Calculated properties

* Ca3Au2AgIn3 [P-62m]: PET-OMAD-S (machine-learned potential) isotropic shear modulus μ (Hill approximation) 22.46 GPa, E_Hill 59.57 GPa, stiffness matrix element C11 92.32 GPa, stiffness matrix element C12 38.67 GPa, stiffness matrix element C13 50.88 GPa, stiffness matrix element C33 58.81 GPa
* trigonal InAl₅P₂As₄ [No. 156], -1.5% biaxial strain in the (0001) plane, other dimensions held: HSE06 mean NN distance 2.410 Å, minimum first-shell coordination distance d_min of Al 2.360 Å, maximum first-shell bond length around aluminum 2.441 Å
* orthorhombic Sc₂O₃ [No. 60]: PBE0 computed band-gap energy 6.15 eV [experiment: Sc2O3 (cubic, Ia-3): band gap 6.0 eV]
* cubic SrPd₅ [No. 216]: HSE06 heat of formation -0.36 eV/atom
* rhombohedral Ni₂AuAl₄ [No. 166]: PBEsol density of electronic states g(E) within roughly 0.2 eV on either side of the Fermi level 0.443 states/eV per atom
* monoclinic Ta₂Co₇ [No. 12], on the lattice of Hf2Co7: HSEsol magnetic moment per atom 1.32 μB per atom
* rhombohedral Sr₂CuO₂I [No. 166], -1.6% biaxial strain in the (0001) plane: r²SCAN+D4 computed smallest direct gap 2.927 eV
* L21 NbCo₂Al: PBEsol+SOC magnetic moment per atom 0.50 μB per atom [experiment: saturation moment per atom 0.338 μB (L2_1)]
* tetragonal Ta₂Ni₂AlIn [No. 115], on the lattice of Ta2Pt2AlIn: LDA stiffness matrix element C44 59.23 GPa, polycrystalline Poisson's ratio ν (Hill average) 0.206, speed of sound (longitudinal, polycrystalline) 4.265 km/s, transverse sound velocity vt of the polycrystalline aggregate 2.596 km/s, elastic-constant Debye temperature TD 322.5 K
* rhombohedral LiSbO₃ [No. 167]: r2SCAN direction-averaged hole mass mh (harmonic mean) 2.315 m0
* tetragonal Mg₂Co₂Sn [No. 127]: HSE06 (remark: doubtful: it relaxed to a cell whose proportions differ from the given one's by over 8%) magnetic moment per atom 0.75 μB per atom
* Nb3TaVN5 [Cm], -2% biaxial strain in the (001) plane: PET-OMAD-S (machine-learned potential) ΔE vs. the undeformed cell 17.27 meV/atom, mean in-plane stress (negative in compression) -14.09 GPa
* ZnSbAs [P3m1], -1.5% biaxial strain in the (0001) plane: LAK density of electronic states g(E) within roughly 0.2 eV on either side of the Fermi level 0.343 states/eV per atom, mean Fermi velocity ⟨vF⟩ 9.854 10⁵ m/s
* Nb6Cr2Sn [Imm2], -1.5% biaxial strain in the (001) plane: r2SCAN reflectance (589 nm) 61.50 %, n at 589 nm 3.586, absorption index k at 589 nm 4.028, n at 193 nm 1.198, absorption index k at 193 nm 2.869
* monoclinic MnTe₃ [No. 11]: MS1 magnetic moment per atom 0.64 μB per atom
* tetragonal Fe₄Ir₂GaSn [No. 115]: r2SCAN transverse sound velocity vt of the polycrystalline aggregate 2.011 km/s, elastic-constant Debye temperature TD 282.0 K
* RhPdIn2 [P4/mmm], started as P4/mmm (form 1): HSE06 density of electronic states g(E) within roughly 0.4 eV on either side of the Fermi level 0.338 states/eV per atom
* rhombohedral LiLaSe₂ [No. 166]: AM05 bulk modulus B0 39 GPa
* rhombohedral CsCuF₆ [No. 148]: AM05 (remark: doubtful: the cell may not be fully relaxed) CBM effective mass 3.88 m0
* orthorhombic LiO [No. 64]: QSGW computed band-gap energy 8.24 eV [experiment: LiO (P63/mmc): optical gap 3.0 eV (powder, 295 K, UV/Vis diffuse reflectance)]
* trigonal Na₂SrMnP₂O₈ [No. 164]: HSE06 computed band-gap energy 5.32 eV
* monoclinic ZnAlGaSe₂Te₂ [No. 5]: PBEsol transverse sound velocity vt of the polycrystalline aggregate 2.098 km/s, elastic-constant Debye temperature TD 231.8 K
* orthorhombic FePtPd₃Cu₃ [No. 25]: PBEsol+DMFT largest long-lived d-shell local moment in the paramagnetic state 2.866 μ_B, max. d-shell μ_inst 2.979 μ_B
* tetragonal Ag₄Zn₃ [No. 139]: MACE-MPA-0 (machine-learned potential) (remark: doubtful: it relaxed to a cell whose proportions differ from the given one's by over 8%) cell volume per atom 16.5 Å3/atom
* defect chalcopyrite CoGa₂S₄, spins up-up-down: PBEsol mean NN distance 2.246 Å
* tetragonal K₂CdGeSe₄ [No. 82]: r2SCAN strong-absorption onset (α = 10 μm⁻¹) 2.750 eV, reflectance (589 nm) 19.99 %, n at 589 nm 2.617, absorption index k at 589 nm 0.036, n at 193 nm 1.990, absorption index k at 193 nm 1.494
* monoclinic BiAs₂InSe₂Te₄ [No. 6]: HSE06 computed smallest direct gap 0.603 eV
* monoclinic Ag₅Ge [No. 12]: PBEsol heat of formation 0.04 eV/atom
* BaAs2Nb2O9 [I4/mmm]: r²SCAN+D3(BJ) CBM effective mass 0.45 m0
* ReIr3 [P63/mmc]: LDA computed band-gap energy 0.00 eV
* Li10Zn4O9 [P42/nmc]: DD-RSH-CAM computed smallest direct gap 6.164 eV
* rhombohedral Nb₂GaAl₃ [No. 166]: BEEF-vdW bulk modulus B0 141 GPa